## GeSi3O8 in C2/m, +2% uniaxial strain along [001], other dimensions held
PBE+D3(BJ) results
theoretical smallest direct gap: 3.794 eV

## AuBiNH in No. 160
rev-vdW-DF2 results
remark: doubtful: the gap is so narrow that the bands may be crossed or inverted
theoretical smallest direct gap: 0.133 eV

## Sr3HfZr2O9 in No. 123, on the lattice of Sr3HfTi2O9
HSE06 results
theoretical smallest direct gap: 5.372 eV

## ordered Ga0.5Al0.5Sb in No. 160
HSE06 results
theoretical smallest direct gap: 1.040 eV

## RbO in P-62m
r2SCAN results
theoretical smallest direct gap: 2.480 eV

## GaAlN2 in Cm
HSE03 results
theoretical smallest direct gap: 4.043 eV

## antifluorite diberyllium carbide
HSE06 results
theoretical smallest direct gap: 5.125 eV

## w-BN in P63mc
GW (G0W0 from LDA) results
theoretical smallest direct gap: 10.35 eV
experimental value: BN (hexagonal layered, P63/mmc): smallest direct gap 6.36 eV (film, 300 K, photocurrent excitation spectroscopy)

## InSbSe2Te in No. 160
PBE0 results
remark: doubtful: the step to a band edge, which was taken from another method's bands, may not hold here
theoretical smallest direct gap: 0.998 eV

## ordered Sn0.5Ge0.5O2 in No. 65
HSE03 results
theoretical smallest direct gap: 2.154 eV

## ordered In0.5Ga1.5O3 in No. 146, +2.4% biaxial strain in the (0001) plane, other dimensions held
GLLB-SC results
theoretical smallest direct gap: 3.751 eV
experimental value: In0.5Ga1.5O3 (alloy, monoclinic beta-Ga2O3 type (dominant), C2/m): band gap 4.55 eV (film)

## 2H-copper(I) gallium oxide in No. 194, +3% biaxial strain in the (0001) plane, other dimensions held
r2SCAN+D3(BJ) results
theoretical smallest direct gap: 1.961 eV
experimental value: unstrained CuGaO2 (Pna21): band gap 1.47 eV (powder, diffuse reflectance absorption edge)